First-principles data

VRh2Sn (I4/mmm), -0.5% biaxial strain in the (001) plane
functional: r2SCAN meta-GGA
atomic volume: 15.2 Å³ per atom
experimental value: unstrained VRh2Sn (I4/mmm): volume = 15.04 Å³/atom (diffraction)

NaCl-type VH
functional: DFT (PBE)
remark: without LO-TO splitting
highest optical phonon frequency at Γ: 995 1/cm

LaAuTi2O6 (P4/mmm)
functional: r²SCAN+D3(BJ)
theoretical E_g: 1.47 eV

As4 Ge2 Sr3 (P21/c), -1% (001) biaxial strain
functional: DFT (PBEsol)
atomic volume: 26.6 Å³ per atom
experimental value: unstrained As4 Ge2 Sr3 (P21/c): volume = 27.21 Å³/atom (diffraction)

IrCu (Pm-3m)
functional: PET-OMAD-S (machine-learned potential)
formation enthalpy: 0.31 eV per atom

Zn2STe (P-4m2), -1% biaxial strain in the (001) plane
functional: PET-OMAD-S (machine-learned potential)
E(ε) − E(0): 1.329 meV/atom
mean in-plane normal stress in the tension-positive convention: -0.889 GPa

Fe1 Nb1 S4 (P-6m2), biaxially strained by +4.5% in the (0001) plane, cell otherwise fixed
functional: vdW-DF2
magnetic moment: 0.30 Bohr magnetons per atom

Al1 As3 Ga2 (Imm2)
functional: DFT (PBEsol)
remark: without LO-TO splitting
highest optical phonon frequency at Γ: 356 1/cm

Bi2 Cd2 O7 (C2/m)
functional: r2SCAN meta-GGA
formation enthalpy: -0.92 eV per atom

Hf1 O4 Ti1 (Cmmm), -0.8% (001) biaxial strain
functional: DFT (PBEsol)
lattice constant a: 6.569 Å
lattice parameter b: 6.623 Å
c lattice constant: 3.109 Å
ρ_calc: 7.128 g cm⁻³
mean distance to the closest neighbouring atom: 1.974 Å
minimum distance from O to its nearest neighbors: 1.939 Å
experimental value: unstrained Hf1 O4 Ti1 (Pbcn): density = 7.21 g/cm³

Al1 B1 N2 (P-6m2), P = 4 GPa
functional: r2SCAN meta-GGA
theoretical E_g: 2.58 eV

Cd1 O4 Zn3 (R3m)
functional: DFT (PBE)
formation enthalpy: -1.29 eV per atom

Pd1 Pt1 S2 Te2 (P2/m)
functional: PET-OMat-S (machine-learned potential)
lowest optical phonon frequency at Γ (imaginary shown as negative): 81.40 1/cm

Ge1 Ni3 Pd1 Si3 (Pm)
functional: PET-OMat-S (machine-learned potential)
remark: without LO-TO splitting
highest optical phonon frequency at Γ: 395 1/cm

O4 Si1 Sn1 (F-43m)
functional: DFT (PBEsol)
theoretical minimum direct band gap: 2.976 eV

Al3 As2 In3 P4 (Cm), -0.8% (010) biaxial strain
functional: DFT (PBEsol)
longest P bond length in the first coordination shell: 2.556 Å
out-of-plane strain normal to (010): 0.609 %